- stannite-type copper zinc tin selenide, Al(Cu) center, on 1 of 8 sublattice sites: vdW-DF calculated widest gap near the Fermi level 0.683 eV, calculated gap between filled and empty levels 0.000 eV; vs experiment: undoped Cu2ZnSnSe4 (kesterite, I-4): band gap = 1.0 eV (approximate value)
- monoclinic Cd₂ZnWO₆ in #14: DFT-r2SCAN calculated widest gap near the Fermi level 2.849 eV, calculated gap between filled and empty levels 2.849 eV
- pyrite-type stannic oxide in #205: DFT-HSE06 calculated widest gap near the Fermi level 2.569 eV, calculated gap between filled and empty levels 2.569 eV; vs experiment: SnO2 (P42/mnm): band gap = 3.5 eV (approximate)
- orthorhombic Y₂BiSbO₈ in #65, V(O)⁰ center (next to 1 Sb and 2 Y), supercell of 24 atoms: HLE17 calculated widest gap near the Fermi level 1.297 eV, calculated gap between filled and empty levels 0.300 eV
- orthorhombic Na₃Ca₂TaO₆ in #70, Cuᵢ⁰ center, supercell of 24 atoms: mTASK calculated widest gap near the Fermi level 4.181 eV, calculated gap between filled and empty levels 0.000 eV
- monoclinic Cd₃ZnTe₄ in #6, Cd(Zn)⁰ center, supercell of 32 atoms: SCAN0 calculated widest gap near the Fermi level 2.495 eV, calculated gap between filled and empty levels 2.495 eV
- trigonal NaSrGaF₆ in #149, O(F) center, x_O = 16.7%: DFT-HSE06 calculated widest gap near the Fermi level 3.931 eV, calculated gap between filled and empty levels 3.931 eV, net spin moment of the cell 1 μB, largest spin moment on one atom 0.844 μB
- monoclinic ZnN₆ in #5: RS-DDH calculated widest gap near the Fermi level 6.439 eV, calculated gap between filled and empty levels 6.439 eV
- alpha-tungstic oxide in #130: AM05+U calculated widest gap near the Fermi level 1.028 eV, calculated gap between filled and empty levels 1.028 eV; vs experiment: WO3 (P21/c): band gap = 2.7 eV
- Ag4TeO4S in P213: DFT-HSE06 calculated widest gap near the Fermi level 1.806 eV, calculated gap between filled and empty levels 1.806 eV
- trigonal CdZn₇O₈ in #156, Ga(Cd) center, on 1 of 4 sublattice sites: DFT-PBEsol (remark: doubtful) calculated widest gap near the Fermi level 0.252 eV
- orthorhombic AgCuS (copper silver sulfide) in #63, Cu(Ag)⁰ center, supercell of 24 atoms: DD-r2SCANH calculated widest gap near the Fermi level 1.017 eV, calculated gap between filled and empty levels 1.017 eV; vs experiment: undoped AgCuS (room-temperature orthorhombic (beta), Cmc21): band gap = 1.25 eV (powder, 300 K, diffuse reflectance)